Calculated properties

| formula | space group | system | theory | remark | calculated Eg [eV] | experiment |
|---|---|---|---|---|---|---|
| strontium tantalum oxide SrTa2O6 | #123 | - | rVV10 | - | 2.26 | SrTa2O6 (Pnma): band gap 4.4 eV (powder, diffuse-reflection absorption spectroscopy) |
| C4H12I4N2 | #2 | at 3 GPa | evGW0@r2SCAN | - | 3.75 | - |
| Zr2FeSi2 | C2/m | -0.5% uniaxial strain along [001] | DFT-r2SCAN | - | 0.00 | - |
| Heusler FeCo2Ge | Fm-3m | +1% biaxial strain in the (001) plane | DFT-PBEsol | - | 0.00 | - |
| Ag2Al2S2TeSe | #1 | P1 ordering, 58% unlike pairs | DFT-HSE06 | - | 1.19 | - |
| AgLiWO4 | I-4 | on the lattice of NaLiWO4 | GW (G₀W₀@HSE06) | - | 5.02 | - |
| CaIn2SiO6 | #9 | at 4 GPa | DFT-HSE06 | - | 3.85 | - |
| Hf2CoN2 | I4/mmm | - | DFT-r2SCAN | - | 0.00 | - |
| SnS2 | P21/c | - | HSE06+D3 | - | 3.05 | SnS2 (hexagonal, P-3m1): band gap 2.3 eV |
| calcium titanium chloride CaTiCl6 | #166 | - | WC | doubtful: it relaxed to a cell whose proportions differ from the given one's by over 8% | 1.90 | - |
| In2Al3N3P2 | R3m | -1.5% uniaxial strain along [0001] | DFT-PBEsol | - | 0.00 | - |
| CdSnP2 chalcopyrite | - | under biaxial strain of +1% in the (100) plane | DFT-HSE06 | - | 1.18 | unstrained CdSnP2 (I-42d): band gap 1.17 eV |
| Y-Sc-Au compound YSc2Au3 | #123 | - | DFT-HSE06 | - | 0.00 | - |
| H4MnAs3NS6 | #146 | under biaxial strain of +0.75% in the (0001) plane | DFT-HSE06 | - | 3.01 | unstrained H4MnAs3NS6 (R3): band gap 2.08 eV (optical absorption edge) |
| HfZrS2Se2 | #156 | - | DD-RSH-CAM | - | 1.44 | - |
| Cs2NiTeO6 | P-3m1 | at 16 GPa | DD-RSH-CAM | - | 4.83 | - |